{"compound": "VO2", "space_group": "I4/m", "method": "GGA-PBE", "E_f [eV per atom]": -2.33, "measured": "VO2 (monoclinic, P21/c): formation enthalpy = -718 kJ/mol, or -2.48 eV/atom (298 K)"}
{"compound": "Pb₂GeSiO₈", "space_group": "Cmm2", "system": "+1% isotropic strain within the (010) plane", "method": "GGA-PBEsol", "cell length a [Å]": 6.598, "b [Å]": 6.535, "c-axis length [Å]": 6.307, "mass per unit volume [g/cc]": 7.855, "mean nearest-neighbour distance [Å]": 1.901, "shortest Ge–neighbor distance in the first coordination shell [Å]": 1.908}
{"compound": "tetragonal BaC2", "space_group": "I4/mmm", "method": "GGA-PBE", "computed band gap [eV]": 1.63}
{"compound": "CsSrCl₃ (cesium strontium chloride)", "space_group": "Cm", "system": "+1.5% [100] uniaxial strain", "method": "GGA-PBEsol", "electron band mass [mₑ]": 0.41}
{"compound": "rutile MgF2", "space_group": "P42/mnm", "method": "WC", "cell volume per atom [A^3/atom]": 10.9, "measured": "volume = 10.87 Å³/atom (diffraction)"}
{"compound": "Ti₂YLaO₆", "space_group": "P4/mmm", "method": "GGA-PBEsol", "cell length a [Å]": 5.484, "c-axis length [Å]": 3.867, "mass per unit volume [g/cc]": 5.991, "mean nearest-neighbour distance [Å]": 2.095, "shortest O–neighbor distance in the first coordination shell [Å]": 1.933, "distance from O to its farthest first-shell neighbor [Å]": 1.939}
{"compound": "ZrOs", "space_group": "Pm-3m", "method": "GGA-PBEsol", "bulk modulus B [GPa]": 229}
{"compound": "FeMgPbH₆", "space_group": "F-43m", "method": "GGA-PBEsol", "cell volume per atom [A^3/atom]": 9.1}
{"compound": "Zr₂PbBaO₆", "space_group": "Pmm2", "method": "GGA-PBEsol", "electron band mass [mₑ]": 0.62}
{"compound": "Pt₂Si (diplatinum silicide)", "space_group": "P6₃/mmc", "system": "at a pressure of 20 GPa", "method": "PET-OMAD-S (machine-learned potential)", "cell volume per atom [A^3/atom]": 13.3, "measured": "Pt2Si (I4/mmm) at ambient pressure: volume = 15.49 Å³/atom (diffraction)"}
{"compound": "3R-tungsten disulfide", "method": "GFN1-xTB (tight binding)", "reciprocal of the direction-averaged inverse hole effective mass [mₑ]": 0.601, "measured": "WS2 (single-layer 2H, P63/mmc): hole mass = 0.45 m_e (monolayer, doped, 85 K, ARPES)"}
{"compound": "cubic barium titanate", "space_group": "Pm-3m", "method": "GW (G₀W₀@PBE)", "computed band gap [eV]": 3.03, "measured": "band gap = 3.41 eV (thermal gap from high-temperature equilibrium conductivity (above 600 C), conductivity minimum vs PO2)"}
{"compound": "In₂PSb", "space_group": "R3m", "system": "-1% isotropic strain within the (0001) plane", "method": "GGA-PBE", "strain along the (0001) plane normal [%]": 0.564}
{"compound": "spinel Ti₂LiO₄", "system": "+1.5% isotropic strain within the (001) plane", "method": "RPBE", "D(E) averaged from about 0.4 eV below to about 0.4 eV above EF [states/eV per atom]": 0.372, "E_strain [meV per atom]": 2.878, "average in-plane stress (tensile positive) [GPa]": 2.749}
{"compound": "CaCN2", "space_group": "R-3m", "system": "+3% shear strain between [0001] and [1-100]", "method": "GLLB-SC", "electron band mass [mₑ]": 0.62}
{"compound": "Hf2GeSiO8", "space_group": "I-4", "system": "+1.2% biaxial strain in the (110) plane", "method": "MACE-MPA-0 (machine-learned potential)", "cell volume per atom [A^3/atom]": 10.4}
{"compound": "NiCoW₂", "space_group": "Fm-3m", "system": "at a pressure of 6 GPa", "method": "EAM (force field)", "cell volume per atom [A^3/atom]": 13.4}
{"compound": "BiFeO₃ (bismuth ferrite)", "space_group": "R3m", "method": "revPBE", "D(E) averaged from about 0.2 eV below to about 0.2 eV above EF [states/eV per atom]": 0.523, "spin polarization near EF [%]": -57.06, "largest local spin magnetic moment μ_spin [μ_B]": 2.712, "measured": "BiFeO3 (R3c): ordered moment = 3.75 μB (for Fe)"}
{"compound": "Al₂PSb", "space_group": "R3m", "method": "GGA-PBEsol", "cell length a [Å]": 4.106, "c-axis length [Å]": 20.24, "mass per unit volume [g/cc]": 3.484, "mean nearest-neighbour distance [Å]": 2.450, "shortest Sb–neighbor distance in the first coordination shell [Å]": 2.591, "distance from Sb to its farthest first-shell neighbor [Å]": 2.657}
{"compound": "TiSiO₄ (titanium orthosilicate)", "space_group": "F-43m", "method": "GGA-PBE", "electron band mass [mₑ]": 3.73}
{"compound": "B₄P₂AsSb", "space_group": "Pmm2", "method": "r²SCAN", "distance from P to its farthest first-shell neighbor [Å]": 2.021}
{"compound": "PbGeCSe", "space_group": "P3m1", "system": "on the lattice of PbSnCSe", "method": "r2SCAN+rVV10", "remark": "doubtful", "D(E) averaged from about 0.2 eV below to about 0.2 eV above EF [states/eV per atom]": 0.075}
{"compound": "Ti₂ScKO₆", "space_group": "Amm2", "method": "r²SCAN", "cell volume per atom [A^3/atom]": 11.8}
{"compound": "β-magnesium pyrophosphate", "space_group": "C2/m", "method": "r²SCAN", "reciprocal of the direction-averaged inverse hole effective mass [mₑ]": 2.206}